When MnS [I-4m2, #119] is calculated with PBE, the harmonic average of the effective mass of holes over crystal directions is 1.068 mₑ and the max. atomic spin moment m_s is 4.019 Bohr magnetons. Experiment gives MnS (α, Fm-3m) an ordered moment of 5 μB (for Mn, low temperature, neutron diffraction). When murdochite-type Ni₆MnO₈ [Fm-3m, #225] is calculated with PBE+U, the volume per atom is 10 Å³/atom. When Ni6MnO8 (Fm-3m) is measured, the volume is 9.60 Å³/atom (diffraction). When In2NAs [Cm] is calculated with WC, the density of states within about 0.4 eV of the Fermi energy is 0.114 states/eV per atom. We ran GLLB-SC on ordered Ge₀.₅Si₀.₅O₂ [P2₁, #4] (remark: doubtful) and found that its harmonic average of the effective mass of holes over crystal directions is 3.419 mₑ. We ran LDA on Hf₂SnO₆ [Immm, #71] and found that its calculated E_gap is 1.7 eV. When Ti₆AlN₇ [C2/m, #12] is calculated with PBE, the average distance from the Ti site to its 6 nearest neighbors is 2.125 Å. When LiFeNbO₄ [Imma, #74] is calculated with PBE, the volume per atom is 12 Å³/atom. When MgCdSe2 [P3m1] (+1.5% biaxial strain in the (11-20) plane) is calculated with mBJ, the calculated E_gap is 2.4 eV. When ordered PbS₀.₅Se₀.₅ [Amm2, #38] is calculated with PBE, the calculated E_gap is 0.8 eV. In the lab, PbS0.5Se0.5 (alloy, Fm-3m) shows a band gap of 0.33 eV (300 K). We ran vdW-DF on Fe2OSe [R-3m] (remark: not the ground state) and found that its density of states within about 0.2 eV of the Fermi energy is 0.814 states/eV per atom, its mean carrier speed at the Fermi energy is 1.959 10⁵ m/s, its spin polarization around the Fermi energy is -40.69 % and its max. atomic spin moment m_s is 3.366 Bohr magnetons. When WTiS4 [Imma] (at 5 GPa) is calculated with r2SCAN+SOC (remark: doubtful: the average over energy may be far from the value at the Fermi level itself, and can even change the other way), the density of states within about 0.4 eV of the Fermi energy is 0.447 states/eV per atom. We ran PET-MAD-S 1.6 (machine-learned potential) on ordered Cd₀.₅Zn₀.₅Te [P-4m2, #115] (-1.6% uniaxial strain parallel to [001]) and found that its volume per atom is 32 Å³/atom. When PdCrO₂ [C2/m, #12] (under uniaxial strain of +3% in the [010] direction, other dimensions fixed) is calculated with LDA, the average nearest-neighbor distance ⟨d_NN⟩ is 1.949 Å, the minimum first-shell distance around Cr is 1.934 Å and the first-shell Cr bond distance (max.) is 1.953 Å. We ran HSE06@PBE on HfSn₃O₈ [I-42m, #121] (external pressure of 7.5 GPa) and found that its calculated E_gap is 3.6 eV. We ran PET-OMAD-S (machine-learned potential) on Sn4Ge7Si [P3m1] (+1.6% biaxial strain in the (0001) plane) and found that its volume per atom is 27 Å³/atom. When a sheet of PtO2 is calculated with revPBE, the average electron effective mass is 1.70 mₑ. When YAl₂InN₄ [P2/m, #10] is calculated with PET-MAD-S 1.6 (machine-learned potential), the compression modulus is 207 GPa. When ordered InP₀.₂₅Sb₀.₇₅ [Pmm2, #25] is calculated with PBEsol, the volume per atom is 32 Å³/atom. We ran LDA on MgAl₂CGe [P3m1, #156] (-2.4% uniaxial strain parallel to [0001]) and found that its calculated E_gap is 0.0 eV. We ran r2SCAN on 4H-SiC ((0001)-plane biaxial strain: +2.4%) and found that its calculated E_gap is 2.5 eV. Experimentally, unstrained SiC (4H, P63mc) has a band gap of 3.1 eV (298 K). When SrC₂N₂Se₂ [C2/c, #15] is calculated with HSE06@PBE, the calculated E_g^dir is 4.420 eV. When ordered NiGe₀.₂₅Si₀.₇₅ [R3, #146] ((0001)-plane biaxial strain: -2%) is calculated with PBE, the out-of-plane strain normal to (0001) is 2.362 %. We ran PBEsol on ordered AlTa₀.₅Nb₀.₅O₄ [Pnc2, #30] ((100)-plane biaxial strain: +1.5%) and found that its harmonic average of the effective mass of holes over crystal directions is 1.440 mₑ, its total energy per atom referenced to zero strain is 5.419 meV per atom and its mean biaxial stress (tension positive) is 5.974 GPa. When MgFeO₂ [R-3m, #166] is calculated with PBEsol, the net magnetic moment μ is 1.0 μB/atom. When InGaAlSb3 [P3m1] is calculated with PET-OMat-S (machine-learned potential), the lowest zone-centre optic mode frequency (negative when imaginary) is 31.82 cm^-1. When GeSi₂ [Imm2, #44] ((001)-plane biaxial strain: +1.6%) is calculated with Tersoff (force field) (remark: without LO-TO splitting), the maximum zone-center phonon frequency (no LO-TO splitting) is 501 cm^-1. When Nb₂MoReS₈ [Pmm2, #25] is calculated with GFN1-xTB (tight binding), the density of states within about 0.4 eV of the Fermi energy is 0.357 states/eV per atom. When GaSb [P4/mmm, #123] is calculated with PBEsol, the density of states within about 0.2 eV of the Fermi energy is 0.459 states/eV per atom and the mean carrier speed at the Fermi energy is 10.98 10⁵ m/s. When Na₂Mn₃VO₈ [R-3m, #166] (external pressure of 8 GPa) is calculated with WC, the density of states within about 0.4 eV of the Fermi energy is 0.466 states/eV per atom, the spin polarization around the Fermi energy is 6.14 % and the max. atomic spin moment m_s is 2.335 Bohr magnetons. When ordered Mg₀.₂Zn₀.₈O [Imm2, #44] (+1.2% uniaxial strain parallel to [010]) is calculated with r2SCAN, the first-shell O bond distance (max.) is 1.983 Å and the average Poisson strain is -0.463 %. We ran PBEsol on ordered Cs₀.₅K₀.₅SnCl₃ [P4/mmm, #123] and found that its average electron effective mass is 0.14 mₑ. When PtPd₂NiGe₄ [Pm, #6] (-1% uniaxial strain parallel to [100]) is calculated with PBE, the first-shell Pt bond distance (max.) is 3.012 Å and the average Poisson strain is 0.390 %.